Simulation summary

r²SCAN predicts that Mn5Co3As2 (space group P42/mmc) has a formation energy of -0.22 eV/atom. r2SCAN+U gives tetragonal AlCrWO6 (space group P4_2nm, no. 102) a bulk modulus of 236 GPa. r2SCAN+rVV10 gives RbYTe5 (space group P4bm) a net magnetic moment of 0.00 μB/atom. GGA-PBE gives monoclinic Tm5Re2O12 (space group C2/m, no. 12) (remark: 4f moments left out) a largest atomic moment of 0.18 μB, a magnetisation of 0.00 T and a lead of parallel spins over the best other order of -9 meV per magnetic atom. r²SCAN gives hexagonal MgVN2 (space group P6_3/mmc, no. 194) (remark: the magnetic order is undecided) a largest atomic moment of 0.77 μB, a magnetisation of 0.00 T, a size of the spin polarisation at Fermi level of 0.0 % and a lead of parallel spins over the best other order of 0.0 meV per magnetic atom. PBEsol+DMFT at 600 K with U = 6.8 eV and no U on the anions gives rhombohedral MnSi(BO3)2 (space group R-3, no. 148) (u: 6.8, double counting: following, kelvin: 600) a magnetic ions' share of the states at the poorer edge of the gap by DMFT, taken as 0 if there is no gap or a wide band sets it of 13 %. an optimally tuned hybrid (PBE-based) gives wolframite indium tantalate a tuned share of exact exchange at short range of 23.9 % and a spread of the Wannier function that it's tuned on of 1.10 Å². As measured, VF3 (R-3c) has a formation enthalpy of -1263 kJ/mol (quoted experimental enthalpy). r2SCAN+U gives VF3 (space group Pnma) a formation energy of -3.19 eV/atom. r²SCAN predicts that monoclinic Y2Co15Ni2 (space group C2/m, no. 12) has a volume of 12.6 Å³/atom. r2SCAN+rVV10 gives orthorhombic arsenic triiodide (space group Pnma, no. 62) a net magnetic moment of 0.00 μB/atom. GGA-PBE gives trigonal Ni3Be5Si (space group P3m1, no. 156) a net magnetic moment of 0.00 μB/atom. r²SCAN predicts that monoclinic La2Hf2N7 (space group C2/m, no. 12) has a theoretical band gap of 0.13 eV. r2SCAN+U gives monoclinic Rb3Co2O5 (space group C2/m, no. 12) a theoretical band gap of 1.48 eV. r²SCAN predicts that ThTaN3 (space group Pnma) has a net magnetic moment of 0.00 μB/atom. r2SCAN+rVV10 predicts that triclinic PbSn2F6 (space group P-1, no. 2) has a formation energy of -2.48 eV/atom. HSE predicts that orthorhombic Ca2AgBiS4 (space group Cmmm, no. 65) has a theoretical least direct gap of 2.55 eV. As measured, Mg2TiO4 (alloy, Fd-3m) has a formation enthalpy of -2163 kJ/mol (298 K, quoted from thermochemical tables). r²SCAN predicts that rhombohedral magnesium orthotitanate (space group R-3, no. 148) has a formation energy of -3.08 eV/atom. When AlCl3 (hexagonal) is measured, the density is 2.44 g/cm³ (298 K). r2SCAN+D4 gives monoclinic aluminum chloride (space group P2_1/c, no. 14) a density of 2.02 g/cm³ and an energy above competing phases of 62 meV/atom. HSE gives orthorhombic BaCuScTe2S (space group Cmcm, no. 63) a theoretical least direct gap of 1.53 eV. PBE0 predicts that rhombohedral BaBiF5 (space group R3m, no. 160) has a theoretical band gap of 7.51 eV. GGA-PBE gives tetragonal NdPd2O4 (space group I4_1/a, no. 88) a formation energy of -1.54 eV/atom. When CsFeO2 (Pbca) is measured, the ordered moment is 3.9 μB (for Fe, neutron powder diffraction). r2SCAN+rVV10 predicts that tetragonal CsFeO2 (space group I-42d, no. 122) has a largest atomic moment of 3.47 μB, a magnetisation of 0.00 T and a lead of parallel spins over the best other order of -494.9 meV per magnetic atom. r²SCAN predicts that CuAu-ordered copper indium telluride has a net magnetic moment of 0.00 μB/atom. GGA-PBE gives monoclinic Tm4Nb2O11 (space group C2/m, no. 12) a density of 8.27 g/cm³ and an energy above competing phases of 66 meV/atom. r²SCAN gives hexagonal GdAu2 (space group P6/mmm, no. 191) a largest atomic moment of 7.18 μB, a magnetisation of 1.32 T, a size of the spin polarisation at Fermi level of 9 % and a lead of parallel spins over the best other order of 12 meV per magnetic atom. r²SCAN gives cubic MnNb3N3 (space group Pm-3m, no. 221) a density of 7.64 g/cm³, an energy above competing phases of 195 meV/atom, a cohesive energy of 6.22 eV/atom and a states at Fermi level of 0.27 per eV per atom. r2SCAN+rVV10 predicts that cubic SbXeBr3 (space group I2_13, no. 199) has a theoretical least direct gap of 3.46 eV. r²SCAN gives NbB3 (space group P6/mmm) a density of 5.29 g/cm³, a cohesive energy of 6.71 eV/atom and a states at Fermi level of 0.21 per eV per atom. r²SCAN gives Cs2LiYP2 (space group P-4m2) a theoretical band gap of 1.81 eV. r2SCAN+U gives orthorhombic MnV5O6 (space group Pmmm, no. 47) a net magnetic moment of 0.00 μB/atom. r²SCAN gives hexagonal ZrPdP (space group P-62m, no. 189) a bulk modulus of 166 GPa. HSE06+D3 predicts that rhombohedral SnP2Se3S3 (space group R3, no. 146) has a theoretical band gap of 1.64 eV.